Computed values

compound  space group  expt.  theory  mean atomic volume [Å3/atom]
Mg3(BO3)F3  P63/m  volume = 10.41 Å³/atom (diffraction)  DFT (r2SCAN)  10.4
NaLi2BaH5  P4/mmm, #123  -  DFT (r2SCAN)  12.5
SrAgAs  P63/mmc, #194  volume = 24.55 Å³/atom (diffraction)  r2SCAN+rVV10  24.4
NpAs2  P4/nmm, #129  volume = 20.95 Å³/atom (diffraction)  DFT (r2SCAN)  21.9
TlCuO  I-4m2, #119  -  r2SCAN+rVV10  18.2
TiNbSi3Sb  Cmcm, #63  -  DFT (r2SCAN)  16.3
Na3ErCl6  P-3c1, #165  Na3ErCl6 (P21/c): volume = 25.21 Å³/atom (diffraction)  DFT (r2SCAN)  25.5
Li2SO4  I-42d, #122  Li2SO4 (P21/c): volume = 11.70 Å³/atom (diffraction)  DFT-LDA  10.0
LaAcAl2O6  Fm-3m, #225  -  DFT (r2SCAN)  11.2
UPt3  R-3m, #166  UPt3 (P63/mmc): volume = 17.62 Å³/atom (diffraction)  DFT (r2SCAN)  17.9
RePt3  P63/mmc, #194  -  DFT (r2SCAN)  15.1
PbPt2O6  P-31m  -  r2SCAN+rVV10  12.6
BaMgH4  Cmcm, #63  -  rev-vdW-DF2  13.3
ErScIr2  Fm-3m  -  DFT (r2SCAN)  17.9
Bi(IO3)2Cl  P-1, #2  -  vdW-DF3-opt2  20.6
Heusler YbPd2Pb  -  -  r2SCAN+rVV10  19.4